First-principles data

ilmenite CoMnO3; r2SCAN+U; magnetic moment per atom: 0.0 Bohr magnetons per atom [expt.: saturation moment per atom = 0.144 μB (ilmenite, extrapolated to 0 K and infinite field)]
Cs3V2O3(O2)F5 [No. 2]; r²SCAN; magnetic moment per atom: 0.0 Bohr magnetons per atom
PbCu2Cl6 [No. 4]; r2SCAN+rVV10; E_form: -1.0 eV/atom
BaSrCe2O6 [R3]; r²SCAN; magnetic moment per atom: 0.0 Bohr magnetons per atom
Cs2CN2 [No. 12]; r²SCAN; average volume per atom: 24 A^3/atom
NbMoCl6 [No. 5]; r2SCAN+U; E_form: -1.4 eV/atom
PbNiF8 [No. 148]; r²SCAN; E_form: -1.8 eV/atom
CaPt3Be2 [No. 191]; r²SCAN; magnetic moment per atom: 0.0 Bohr magnetons per atom
Lu2Ge2As2Se3 [No. 164]; HSE06 with spin-orbit coupling; calculated bandgap: 0.6 eV
CsMo3Te6 [No. 2]; r²SCAN; average volume per atom: 33 A^3/atom
TmScPt2 [No. 225]; PBE; average volume per atom: 19 A^3/atom
Ag3F2 [No. 139]; HSE06; average volume per atom: 18 A^3/atom
GaVO4 (gallium vanadate) [No. 82]; r²SCAN; average volume per atom: 19 A^3/atom
Ba2BiSbO6 [R-3]; HSE06; calculated bandgap: 2.9 eV
BaCaBe4P4 [No. 65]; diffusion Monte Carlo on cohesion (with LDA's fixed nodes, against r2SCAN); change in cohesive energy on going from DFT to diffusion QMC: -0.25 eV/atom
Rb2CuTaS4 [No. 70]; PBE; E_form: -1.1 eV/atom
orthorhombic yttrium orthoferrite [No. 62]; r²SCAN; magnetic moment per atom: 0.0 Bohr magnetons per atom
BeIn2Te4 [I-4]; rev-vdW-DF2; magnetic moment per atom: 0.0 Bohr magnetons per atom
La4I9Br3 [No. 6]; HSE06; calculated minimum direct band gap: 2.73 eV
CaGa2As2 [No. 166]; r2SCAN+rVV10; bulk modulus: 64 GPa
LuBiO2Cl2 [P4mm]; r²SCAN; density: 7.74 g/cc; energy relative to competing phases: 38 meV/atom; cohesive energy (E_coh): 4.81 eV/atom
LiVMoO4 [Imma]; r²SCAN; maximum local magnetic moment: 1.30 μ_B; μ_0M_s: 0.00 T; FM stabilisation energy against the most favourable competing order: -80 meV per magnetic atom
BeCN2 [No. 36], spin-paired calculation; r²SCAN; average volume per atom: 8 A^3/atom
KMnP [No. 129]; r²SCAN; average volume per atom: 23 A^3/atom [expt.: volume = 23.36 Å³/atom (diffraction)]